Computed values

| Crystal | Symmetry | Theory | Remark | Result | experiment |
|---|---|---|---|---|---|
| vanadium tungsten zinc carbide (V4W2Zn3C3) | C2/c, no. 15 | r2SCAN meta-GGA | - | ⟨V_Bader⟩(V) 9.4 Å3; ⟨V_Bader⟩(W) 15.4 Å3; ⟨V_Bader⟩(Zn) 16.2 Å3; ⟨V_Bader⟩(C) 9.8 Å3 | - |
| Ni2MnV3(PO4)6 | P1 | r²SCAN+U | - | hydrostatic pressure coefficient of the energy gap -11.8 meV/GPa; theoretical slope of E_g versus the natural logarithm of volume 1.71 eV; theoretical dE_g^dir/d ln V 1.71 eV; volume dependence of the magnetic moment, ∂ln m/∂ln V 0.12; modulus of hydrostatic compression 145 GPa | - |
| magnesium silver tin antimonide (Mg2Ag7Sn2Sb) | Cmmm, no. 65 | r2SCAN meta-GGA | - | atomic volume 20.2 Å3/atom | - |
| H12 N3 O7 P1 | R3c, no. 161 | r²SCAN+rVV10 shifted to the HSE06 gap | - | n_o(589 nm) 1.57; refractive index at 589 nm for light polarized along c 1.55 | - |
| Mg3RuRh2In3 | P-62m | r2SCAN meta-GGA | - | unscreened free-carrier plasma energy ħω_p 4.37 eV; lowest unscreened intraband plasma energy over electric-field directions 3.80 eV; ħω of the lowest plasmon 14.11 eV; plasmonic quality factor −ε_1/ε_2 at 633 nm 0.24; solar-weighted absorptance of an optically thick sample 38 %; fraction of daylight transmitted by a 10-nm-thick film 29 % | - |
| sodium phosphide (NaP7) | I41/acd, no. 142 | r2SCAN meta-GGA | - | hydrostatic pressure coefficient of the energy gap -20.8 meV/GPa; theoretical slope of E_g versus the natural logarithm of volume 0.38 eV; theoretical dE_g^dir/d ln V 0.29 eV; modulus of hydrostatic compression 18.1 GPa | - |
| potassium silver uranium sulfide (KAgUS3) | Cmcm, no. 63 | r²SCAN+rVV10 | - | average electron effective mass 2.80 m0 | - |
| cesium barium chromium oxide (CsBaCrO4) | P21/m, no. 11 | HSE06 hybrid DFT | - | maximum absolute site-projected moment within Cr spheres 0.77 Bohr magnetons | - |
| Ca-Au-Zn compound Ca2AuZn | Amm2, no. 38 | r2SCAN meta-GGA | - | Ca 3d partial density of states at the Fermi level per eV per Ca atom 0.58; Au 5d partial density of states at the Fermi level per eV per Au atom 0.044; Zn 3d partial density of states at the Fermi level per eV per Zn atom 0.005 | - |
| rubidium thallium neptunium oxide (RbTl4Np3O12) | Im-3m, no. 229 | r2SCAN meta-GGA | - | magnetic moment per atom 0.00 Bohr magnetons per atom | - |
| Mg-Ni-Rh compound Mg3Ni2Rh | P-3m1, no. 164 | r2SCAN meta-GGA | - | colour parameter L* 81; CIELAB a* 3; b* value 10; C* (CIELAB color) 11 | - |
| cesium manganese gold chloride (Cs2MnAuCl6) | I4/mmm, no. 139 | r²SCAN+U+rVV10 | - | atomic volume 27.4 Å3/atom | - |
| C1 Fe2 Ge2 La1 Sc1 | Cm, no. 8 | r2SCAN meta-GGA | - | magnetic moment per atom 0.00 Bohr magnetons per atom | - |
| technetium oxide (Tc2O7) | Pbca, no. 61 | r²SCAN+rVV10 | - | E(VB) − E(VB−1) 0.00 eV | - |
| Zr-Fe-Cu compound Zr5Fe4Cu | P4/mmm, no. 123 | r2SCAN meta-GGA | - | plasma energy ħω_p 3.56 eV; root mean square (RMS) electron velocity on the Fermi surface 3.32 ×10⁵ m/s; product of resistivity and mean free path 14.5 ×10⁻¹⁶ Ω m²; minimum plasma frequency 2.17 eV; maximum Drude plasma frequency 4.09 eV; resistivity × MFP along the best axis 10.8 ×10⁻¹⁶ Ω m² | - |
| ZrTi4Mn | C2/m | r2SCAN meta-GGA | - | incompressibility 125 GPa | - |
| Mg-Pt-In compound Mg2PtIn | P4/mmm, no. 123 | r2SCAN meta-GGA | - | theoretical electronic band gap E_g with SOC included 0.00 eV | - |
| Ba-La-Ag compound BaLaAg2 | Pmn21, no. 31 | r2SCAN meta-GGA | - | plasma energy ħω_p 2.43 eV; root mean square (RMS) electron velocity on the Fermi surface 2.84 ×10⁵ m/s; product of resistivity and mean free path 25.6 ×10⁻¹⁶ Ω m²; minimum plasma frequency 2.23 eV; maximum Drude plasma frequency 2.57 eV; resistivity × MFP along the best axis 23.6 ×10⁻¹⁶ Ω m² | - |
| C40H24F4N2O8Ru2 | P-1, no. 2 | r²SCAN+rVV10 | - | ⟨V_Bader⟩(N) 13.3 Å3; ⟨V_Bader⟩(H) 6.5 Å3; ⟨V_Bader⟩(Ru) 13.0 Å3; ⟨V_Bader⟩(C) 10.3 Å3; ⟨V_Bader⟩(O) 14.8 Å3; ⟨V_Bader⟩(F) 16.0 Å3 | - |
| KAg5F8 | P1 | r2SCAN meta-GGA | - | mean Bader charge on potassium atoms 0.89 e; mean Bader charge on silver atoms 0.96 e; mean Bader charge on fluorine atoms -0.71 e | - |
| Nb2W3Mo3 | Immm | r2SCAN meta-GGA | - | R(450 nm) 57 %; R(550 nm) 56 %; R(633 nm) 59 %; R(650 nm) 60 % | - |
| C15 ZrFe2 | - | r2SCAN meta-GGA | metallic, and in good metals electrons carry most of the heat | κ_e at 300 K (Wiedemann–Franz, PBEsol) 28 W/mK; ratio of bulk modulus to shear modulus 1.58; v_l 5.73 km/s; transverse acoustic velocity 3.35 km/s; average sound speed v_avg 3.72 km/s; θ_D 450 K; κ_L,min 1.1 W/mK | longitudinal speed of sound 5.674 km/s (polycrystal, 99.1% dense, ultrasonic), transverse speed of sound 3142 m/s (C15 Laves, polycrystal, 0.9% porosity, ultrasonic pulse-echo), Debye temperature 432 K (polycrystal, from elastic constants, from sound velocities) |
| magnesium cadmium tin phosphide (MgCdSn2P4) | I-4, no. 82 | r²SCAN+rVV10 | - | incompressibility 66 GPa | - |
| V-Fe-Co-Ga compound VFeCo4Ga2 | R-3m, no. 166 | r2SCAN meta-GGA | - | magnetic moment per atom 0.00 Bohr magnetons per atom | - |